Experiment gives NiS2 (Pa-3) a formation enthalpy of -140 kJ/mol (298 K). At the PBE+D3 level, pyrite-type NiS2 [Pa-3] (remark: D3 may have made this false) shows a formation energy of -0.4 eV/atom.
Measurements on CuFe2S3 (Pnma) find a bulk modulus of 55.3 GPa (orthorhombic cubanite, single crystal, 300 K, single-crystal X-ray compression). According to r2SCAN+D3, cubanite (CuFe2S3) [Pnma] (remark: D3 may have made this false) has a bulk modulus of 73 GPa.
As measured, CuZn (Pm-3m) has a bulk modulus of 116.1 GPa (298 K, adiabatic, from single-crystal elastic constants, ultrasonic). According to HSE06+D3, B2 CuZn has a bulk modulus of 137 GPa.
According to DFT-HSE06, chalcopyrite AgFeSe2 [I-42d] has a calculated least direct gap of 1.82 eV.
In the lab, Tl2O (R-3m) shows a volume of 22.51 Å³/atom (diffraction). According to DFT-r2SCAN, Tl2O [R-3m] has a volume of 24 Å³/atom.
According to B3LYP, NaH [Fm-3m] has a calculated least direct gap of 6.37 eV.
In experiments on WO2 (P21/c), the volume is 11.09 Å³/atom (diffraction). At the PET-OMATPES (a learned potential that was trained on r2SCAN), at its own relaxed structure and not DFT's level, monoclinic WO2 [P21/c] shows a volume of 11 Å³/atom.
According to DFT-PBE, CdSc2S4 [Fd-3m] has a formation energy of -1.6 eV/atom.
According to r2SCAN, corrected for spin-orbit coupling, cubic HgIn2S4 [Fd-3m] has a formation energy of -0.6 eV/atom.
According to vdW-DF2, monoclinic CuO [C2/c] has a net magnetic moment of 0.0 μB/atom.
According to vdW-DF2, HfAu [P4/nmm] has a formation energy of -0.5 eV/atom.
Measurements on KIO3 (P1) find a volume of 17.78 Å³/atom (diffraction). According to r2SCAN+D3, rhombohedral KIO3 [R3m] has a volume of 17 Å³/atom.
In the lab, CdSe (P63mc) shows a band gap of 1.73 eV (wurtzite, at Γ). According to B3LYP, wurtzite CdSe [P63mc] has a calculated least direct gap of 1.57 eV.
According to AM05, geversite (PtSb2) has a bulk modulus of 120 GPa.
At the r2SCAN+rVV10 level, hexagonal ReB2 [P63/mmc] shows a cohesive energy of 7.33 eV per atom.
As measured, TiO2 (P42/mnm) has a shear modulus of 111 GPa (rutile), a Young's modulus of 273 GPa (density 4200 kg/m3, read from graph), a Poisson's ratio of 0.29 (rutile), a C11 of 269 GPa, a C12 of 176 GPa (rutile, single crystal, 293 K) and a C13 of 146 GPa (rutile, 298 K). At the DFT (LDA) level, rutile TiO2 [P42/mnm] shows an isotropic shear modulus of 115 GPa, an isotropic Young's modulus of 298 GPa, an isotropic Poisson's ratio of 0.298, an elastic constant C11 of 296 GPa, an elastic constant C12 of 220 GPa and an elastic constant C13 of 174 GPa.
At the DFT-r2SCAN level, CuAl2O4 spinel shows a spin moment of Cu of 0.69 μB.
When NiSi (Pnma) is measured, the bulk modulus is 165 GPa (powder, 300 K, synchrotron X-ray diffraction in a diamond anvil cell). According to rev-vdW-DF2, MnP-type NiSi [Pnma] has a bulk modulus of 169 GPa.
In experiments on WB (I41/amd), the volume is 10.27 Å³/atom (diffraction). According to PBE+D3, MoB-type WB has a volume of 10 Å³/atom.
In experiments on CoPdO2 (R-3m), the bulk modulus is 224 GPa (3-layer polytype, powder, high-pressure XRD to 10 GPa). According to PBEsol, Reuss's bound, as under hydrostatic pressure, CoPdO2 delafossite has a bulk modulus of 226 GPa.
Experiment gives Mg0.75Cd0.25 (P63/mmc) a Debye temperature of 290 K. According to rev-vdW-DF2, Ni3Sn-type Mg0.75Cd0.25 has a longitudinal speed of sound of 4.34 km/s, a transverse speed of sound of 2.35 km/s and a Debye temperature of 281 K.
According to revTPSS, orthorhombic KV4O10 [Cmcm] has a formation energy of -2.3 eV/atom.
Experimentally, FeS2 (Pa-3) has a formation enthalpy of -174 kJ/mol, or -0.601 eV/atom. According to r2SCANh, pyrite FeS2 [Pa-3] has a formation energy of -0.5 eV/atom.
Measurements on Th2Se5 (Pbcn) find a volume of 24.07 Å³/atom (diffraction). At the revTPSS level, orthorhombic Th2Se5 [Pbcn] shows a volume of 24 Å³/atom.